Computed values

We ran PET-MAD-S 1.6+D3(BJ) (machine-learned potential) on Ga4AlAs5(100) surface (I-4, #82) (18.2 Å thin film) and found that its surface energy σ is 1.31 J m-2. When the (101) surface of AgO (P42/mmc) (11.1 Å film) is calculated with MACE-MPA-0 (machine-learned potential), the surface energy σ is 0.40 J m-2. We ran HSE06@PBE on ZrSSe (P3m1, #156) and found that its calculated electronic band gap is 1.28 eV. Measurements on ZrSSe (alloy, P-3m1) find a band gap of 1.32 eV (optical absorption). We ran PBEsol on Ga2NP (P3m1, #156) and found that its near-Fermi-level density of states (DOS, window half-width ≈ 0.4 eV) is 0.079 states/eV per atom. When Sn2Ge5Si5 (Pm, #6) is calculated with PBEsol, the lattice parameter along the a axis is 7.001 angstrom, the length of lattice vector b is 4.056 angstrom and the unit cell dimension c is 9.923 angstrom. When AgCu2Sn2(100) surface (C2/m, #12) (11.6 Å thin film) is calculated with PBEsol, the work function φ is 4.48 eV. We ran PBE on Co(001) surface (Fd-3m, #227) (4.3 Å thin film) and found that its magnetic moment per atom is 1.83 μB per atom. When the neutral N vacancy (next to 3 Al and 1 Ga) in GaAlN2 (P3m1, #156) (36-atom host supercell, chemical potentials taken from the elemental phases) is calculated with PBEsol, the energy of formation is 5.52 eV. When neutral interstitial Al in wurtzite AlP (P6_3mc, #186) (36-atom supercell, Al-rich conditions) is calculated with LDA (remark: doubtful: it includes the strain energy of another functional's geometry), the energy of formation is 2.93 eV. We ran PBE on Cd at the Fe position in CrFeO3 (R-3, #148) (1 out of 8) and found that its substitution energy E_sub is 0.89 eV. When a (111) film of NiSi2 (about 9 Å thick, with Cu for the outermost Si) is calculated with LDA, the near-Fermi-level density of states (DOS, window half-width ≈ 0.2 eV) is 0.415 states/eV per atom. We ran r2SCAN on a 2D slab of BP (P6_3/mmc, #194) (3 monolayers) and found that its ionisation energy is 5.33 eV. We ran RPBE on rutile TiO2 (P42/mnm) and found that its average volume per atom is 10.9 Å³/atom. As measured, it has a volume of 10.41 Å³/atom (diffraction). When a neutral Li interstitial in layered LiCoO2 (R-3m) (28-atom cell, from the pure elements) is calculated with PBEsol, the energy of formation is 1.13 eV. When the (11-20) surface of CuGaTe2 (R-3m) (8.1 Å film) is calculated with PBEsol, the surface energy σ is 0.53 J m-2. When α-LaC2(001) surface (6.5 Å thin film) is calculated with r2SCAN, the average nearest-neighbor distance ⟨dNN⟩ is 1.693 angstrom, the vertical distance between the film's topmost and bottommost nuclei is 4.464 angstrom and the shortest interatomic distance d_min is 1.290 angstrom.